{"compound": "tetragonal Ga₄NAs₂Sb", "space_group": "I-42m", "system": "at a pressure of 0.5 GPa", "method": "HSE06 hybrid DFT", "calculated band gap [eV]": 1.03}
{"compound": "tetragonal NaIn₃P₂S₂", "space_group": "P-4m2", "method": "v2-sregTM", "calculated band gap [eV]": 1.16}
{"compound": "tetragonal Mg₂LaAgF₈", "space_group": "I4/mmm", "method": "HSE06 hybrid DFT", "calculated band gap [eV]": 4.92}
{"compound": "monoclinic ordered Sr₀.₅Ca₀.₅GeSe₂", "space_group": "P2/m", "system": "(001)-plane biaxial strain: +2.4%", "method": "WC", "calculated band gap [eV]": 1.18}
{"compound": "Ca2CN2I2", "space_group": "C2/m", "method": "HSE06 hybrid DFT", "calculated band gap [eV]": 5.02}
{"compound": "orthorhombic K₃F₂Br", "space_group": "Immm", "system": "+4.5% [100] uniaxial strain, lateral dimensions fixed", "method": "HSE06 hybrid DFT", "calculated band gap [eV]": 5.71}
{"compound": "trigonal InGa₅N₆", "space_group": "P31m", "method": "HSE06 hybrid DFT", "calculated band gap [eV]": 2.63}
{"compound": "rhombohedral magnesium cyanamide", "space_group": "R-3m", "system": "uniaxial strain ε = -2.4% along [11-20]", "method": "r2SCAN meta-GGA", "calculated band gap [eV]": 4.08}
{"compound": "HfTi3Al2", "space_group": "P-3m1", "method": "PBEsol+SOC", "calculated band gap [eV]": 0.00}
{"compound": "tetragonal PtAu₂Zn", "space_group": "P4mm", "method": "HSE06 hybrid DFT", "calculated band gap [eV]": 0.00}
{"compound": "orthorhombic ordered Ga₀.₂Al₀.₈As₀.₈Sb₀.₂", "space_group": "Imm2", "system": "constrained to the InAl₄As₄Sb lattice", "method": "HSE06 hybrid DFT", "calculated band gap [eV]": 1.66}
{"compound": "orthorhombic HfZn₂Ga", "space_group": "F222", "method": "r²SCAN+SOC", "calculated band gap [eV]": 0.00}
{"compound": "trigonal Hf₂PtTe₆", "space_group": "P-3m1", "method": "optB88-vdW", "calculated band gap [eV]": 0.00}
{"compound": "monoclinic ordered Hf₀.₅Zr₀.₅S₁.₅Se₀.₅", "space_group": "Pm", "system": "uniaxial strain ε = -1% along [001]", "method": "HSE06+D3", "calculated band gap [eV]": 1.51}
{"compound": "cubic Nb₆AlSn", "space_group": "Pm-3", "method": "HSEsol", "calculated band gap [eV]": 0.00}
{"compound": "orthorhombic BaPb₂Te₃", "space_group": "Immm", "method": "HSE06 hybrid DFT", "calculated band gap [eV]": 1.83}
{"compound": "Cs2P2SO5", "space_group": "Imm2", "system": "-2% biaxial strain in the (001) plane", "method": "HISS", "calculated band gap [eV]": 6.28}
{"compound": "Sr4Ti3O10", "space_group": "I4/mmm", "system": "-1.6% biaxial strain in the (110) plane", "method": "HSE06 hybrid DFT", "calculated band gap [eV]": 3.34, "measured": "Sr4Ti3O10 (I4/mmm): band gap 3.39 eV (film, 49.3 nm, in the basal plane, ellipsometry and reflectivity)"}
{"compound": "rhombohedral ScVN₂", "space_group": "R-3m", "system": "constrained to the ScTiN₂ lattice", "method": "HSE06 hybrid DFT", "calculated band gap [eV]": 0.00}
{"compound": "trigonal Zr₄Ge₂CN", "space_group": "P-3m1", "system": "constrained to the Zr₄Sn₂CN lattice", "method": "r2SCAN meta-GGA", "calculated band gap [eV]": 0.00}
{"compound": "orthorhombic ordered TiTa₀.₅Nb₀.₅C₂", "space_group": "Pmm2", "method": "vdW-DF3-opt1", "calculated band gap [eV]": 0.00}
{"compound": "SrCu2Sn2", "space_group": "C2/m", "method": "WC", "calculated band gap [eV]": 0.00}
{"compound": "HfZr2Se3Te3", "space_group": "P3m1", "system": "at 1.5 GPa", "method": "HSEsol", "calculated band gap [eV]": 0.00}
{"compound": "Mg2Cd4SeTe5", "space_group": "P3m1", "method": "HSE06 hybrid DFT", "calculated band gap [eV]": 1.48}